First-principles data

Task: estimate the PBEsol result for α-CsCl (Pm-3m) (at 2 GPa).
Answer: cell parameter a 3.957 Å, ρ_calc 4.513 g/cm³, average nearest-neighbor distance 3.426 Å, shortest Cl–neighbor distance in the first coordination shell 3.426 Å, maximum first-shell bond length around chlorine 3.426 Å and relative change in volume ΔV/V_0 -8.210 %
Experimentally, CsCl (CsCl type, Pm-3m) at ambient pressure has a = 4.118 Å and a density of 3.99 g/cm³ (293 K, X-ray density).

Task: estimate the MEAM (force field) result for rhombohedral SiC (R-3m) (uniaxial [11-20] strain of +0.8%).
Answer: frequency of the lowest Γ-point optical mode (negative values denote imaginary frequencies) 326.3 cm-1

Task: estimate the PBEsol result for rhombohedral ordered CdS0.5Se0.5 (R3m).
Answer: theoretical minimum direct band gap 0.458 eV

Task: estimate the PBE result for hexagonal InCd (P-6m2).
Answer: frequency of the lowest Γ-point optical mode (negative values denote imaginary frequencies) 24.16 cm-1

Task: estimate the PBE result for epsilon-SnAg3 ((010) plane strained biaxially by +1.6%).
Answer: density of states N(E) averaged over approximately E_F ± 0.2 eV 0.286 states/eV per atom, strain energy per atom 3.446 meV per atom and half-trace of the in-plane stress tensor (compression negative) 1.750 GPa

Q: What does PBE give for tetragonal Ni5Fe2Mn3 (P4/mmm) (under biaxial strain of +1.5% in the (001) plane, other dimensions fixed)?
A: The magnetic moment per atom is 2.0 μB per atom.

Task: estimate the HSE06 result for chalcopyrite GaCuSe2 (uniaxial [001] strain of -0.5%).
Answer: theoretical minimum direct band gap 1.359 eV
Experimentally, unstrained GaCuSe2 (chalcopyrite, I-42d) has a band gap of 1.7 eV.

Task: estimate the LDA result for trigonal PtSb2 (P-3m1).
Answer: V/N 23 Å³/atom
When PtSb2 (Pa-3) is measured, the volume is 22.28 Å³/atom (diffraction).